| Formula | Space group | System | Functional | Remark | Result | experiment |
|---|---|---|---|---|---|---|
| ordered Mg2Ge0.5Si0.5O4 | P3m1, no. 156 | uniaxial strain ∥ [0001]: +0.8% | DFT (PBEsol) | - | lattice constant a 5.957 Å; lattice constant c 4.910 Å; density 3.587 g/cm³; mean distance to the nearest neighbour 1.811 Å; shortest distance from Ge to its first shell of neighbours 1.734 Å; longest distance from Ge to its first shell of neighbours 1.791 Å | - |
| ordered Hf0.5Zr0.5Mo2N3 | R3, no. 146 | - | PET-OMat-S (machine-learned potential) | - | formation energy -0.8 eV per atom | - |
| barium zirconium oxide | P6_3/mmc, no. 194 | - | HSEsol | - | theoretical band gap 4.6 eV | BaZrO3 (cubic perovskite, Pm-3m): band gap 4.8 eV (powder, UV-visible spectroscopy) |
| NiAl2 | P-3m1 | +0.5% biaxial strain in the (0001) plane | DFT-LDA | - | theoretical band gap 0.0 eV | - |
| SnScSbS4 | I-4m2 | - | DFT (PBE) | doubtful: the gap is so narrow that the bands may be crossed or inverted | theoretical band gap 0.1 eV | - |
| K2 Nb1 O6 Sb1 | P4/mmm, no. 123 | - | PBE0@PBE | - | theoretical band gap 2.9 eV | - |
| zincblende boron monophosphide | - | - | PBEsol+D3 | - | Poisson's ratio (Hill average) 0.131; Vickers hardness (empirical estimate) 24.06 GPa; longitudinal speed of sound in a polycrystal 11.20 km/s; transverse speed of sound in a polycrystal 7.303 km/s; elastic Debye temperature 1053 K | Poisson's ratio 0.19, Knoop hardness 3200 kgf/mm² (sphalerite), Debye temperature 1025 K (zincblende) |
| Bi1 Ga2 Sb1 | P4mm, no. 99 | under an applied pressure of 6 GPa | vdW-DF2 | doubtful: it relaxed to a cell whose proportions differ from the given one's by over 8% | density of states at the Fermi level 0.194 states/eV per atom; mean Fermi velocity 5.269 10⁵ m/s | - |